AlBN₂ [Cm, #8], uniaxially strained by +4.5% along [010] by DFT (PBEsol) -> energy relative to the unstrained cell 33.46 meV/atom, uniaxial stress, positive in tension 26.43 GPa
rock-salt RbBr [Fm3̄m, #225] by PW91+SOC -> mean electron mass 0.38 m_e
Cs₃BrI₂ [C2/m, #12] by DFT (PBEsol) -> volume 43.5 Å³/atom
RuNbO4 [I-4m2] by DFT (PBEsol) (remark: doubtful) -> spin polarisation near the Fermi level -24.12 %, largest spin moment on one atom 0.278 μB
Bi₃SbTe₆ [Pm, #6], (001) in-plane biaxial strain of +1.5% by PBE+D3(BJ) (remark: doubtful: the gap is so narrow that the bands may be crossed or inverted) -> calculated band gap 0.10 eV
zinc-blende AlAs [F4̄3m, #216] by GFN1-xTB (tight binding) -> bulk modulus 67 GPa; vs experiment: bulk modulus = 77 GPa (zincblende)
MgZn₅S₃Se₃ [Pm, #6] by MACE-MPA-0 (machine-learned potential) -> lowest optical phonon at the zone centre (negative if imaginary) 51.79 cm⁻¹
HP3-SiS₂, +1.5% biaxial strain parallel to (001), zero out-of-plane strain by PBEsol0 -> calculated smallest direct gap 4.664 eV
Na2ZnSiSe4 [P-3m1], on the lattice of Ag2ZnSiSe4 by DFT-LDA (remark: doubtful) -> density of states within about 0.2 eV of the Fermi level 0.430 states/eV per atom
InScO3 [C2/m], on the lattice of InGaO3 by DFT-LDA -> hole mass (harmonic mean over directions) 2.177 m_e
Ga2O3 [R-3] by CHGNet 0.3.0 (machine-learned potential) -> shear modulus (Hill average) 62.04 GPa, Young's modulus (Hill average) 161.6 GPa, elastic constant C11 284.5 GPa, elastic constant C12 137.1 GPa, elastic constant C13 67.12 GPa, elastic constant C33 176.4 GPa; vs experiment: Ga2O3 (β, C2/m): shear modulus = 88 GPa (Voigt average from measured single-crystal stiffnesses), Young's modulus = 261 GPa (single crystal, thin suspended crystal, nanomechanical resonator)
Sc₃Ga₂AlN₆ [Cm, #8] by r2SCAN+D3(BJ) -> mean electron mass 0.35 m_e
ScAlO₃ [R3c, #161], uniaxially strained by -3.6% along [0001] by WC -> calculated smallest direct gap 4.690 eV
Na2NiSbF7 [Imma] by r2SCAN meta-GGA -> largest spin moment on one atom 1.750 μB
SnVN2F2 [Pm] by LDA+U -> net moment 0.17 μB/atom
YZrPt₂ [Amm2, #38], cell parameters taken from YTaPt₂ by DFT (PBEsol) -> mean distance to the nearest neighbour 2.762 Å, mean distance from the Zr site to its 7 nearest neighbours 2.819 Å
TaNb4N5 [Amm2], +2.25% biaxial strain in the (001) plane, other dimensions held by PET-OMat-S (machine-learned potential) -> energy relative to the unstrained cell 26.93 meV/atom, mean in-plane stress, positive in tension 16.38 GPa
TiW6 [Fmmm], +1.2% biaxial strain in the (001) plane by EAM (force field) -> volume 16.3 Å³/atom
NbWO4 [Cmmm] by DFT (PBEsol) -> longest distance from Nb to its first shell of neighbours 2.065 Å
β-Si₃N₄ [P6₃/m, #176], (101̄0) in-plane biaxial strain of -1% by PET-OMat-S+D3(BJ) (machine-learned potential) -> volume 10.3 Å³/atom; vs experiment: unstrained Si3N4 (P63/m): volume = 10.42 Å³/atom (diffraction)
ordered Mg₀.₅Cd₀.₅Cl₂, 2D sheet by PBE+D3(BJ) -> calculated band gap 4.17 eV
AuVO2 [R-3m], +1.5% uniaxial strain along [0001] by PBE+D3(BJ) -> lattice constant a 2.811 Å, density 8.608 g/cm³, mean distance to the nearest neighbour 2.150 Å, shortest distance from O to its first shell of neighbours 1.930 Å, longest distance from O to its first shell of neighbours 1.930 Å, mean transverse strain -0.053 %
C15 Mg2La [Fd-3m] by r2SCAN meta-GGA -> density 3.679 g/cm³, mean distance to the nearest neighbour 3.283 Å, lattice constant a 8.781 Å, shortest distance from Mg to another atom 3.104 Å; vs experiment: density = 3.677 g/cm³, a = 8.774 Å (diffraction)
Ni₃Sn₂Sb₂ [C2/m, #12] by DFT-LDA -> volume 17.3 Å³/atom
ordered AlAs₀.₈₇₅Sb₀.₁₂₅ [Pm, #6], uniaxially strained by -1.2% along [010] by r2SCAN meta-GGA -> lattice constant a 9.699 Å, lattice constant b 3.999 Å, lattice constant c 9.699 Å, density 3.810 g/cm³, mean distance to the nearest neighbour 2.464 Å, shortest distance from Sb to its first shell of neighbours 2.590 Å
HfSnGeSiS₈ [P2, #3] by DFT (PBEsol) -> energy of formation -0.57 eV/atom
SnGeC₃ [Cm, #8] by PET-OMat-S (machine-learned potential) -> lowest optical phonon at the zone centre (negative if imaginary) -224.6 cm⁻¹
BaCuSeF [P4/nmm, #129] by DFT (PBEsol) -> volume 19.6 Å³/atom
NaH6SeO6F [R3], on the lattice of NaH6TeO6F by DFT (PBE) -> mean distance to the nearest neighbour 1.187 Å, mean distance from the Se site to its 6 nearest neighbours 1.830 Å
ordered Ti₀.₅Zr₀.₅C [P6₃mc, #186] by PET-OMat-S (machine-learned potential) -> volume 14.4 Å³/atom
ordered W₀.₅Mo₀.₅Te₂ [Pmmn, #59], uniaxially strained by -0.75% along [001] by rVV10 -> lattice constant a 3.604 Å, lattice constant b 14.26 Å, lattice constant c 6.188 Å, density 8.253 g/cm³, mean distance to the nearest neighbour 2.761 Å, shortest distance from Mo to its first shell of neighbours 2.761 Å
SnGe2SiO8 [C2] by PET-OMat-S (machine-learned potential) -> shear modulus (Hill average) 21.42 GPa, Young's modulus (Hill average) 43.89 GPa, Poisson's ratio (Hill average) 0.024, longitudinal speed of sound in a polycrystal 3.518 km/s, transverse speed of sound in a polycrystal 2.457 km/s, elastic Debye temperature 312.9 K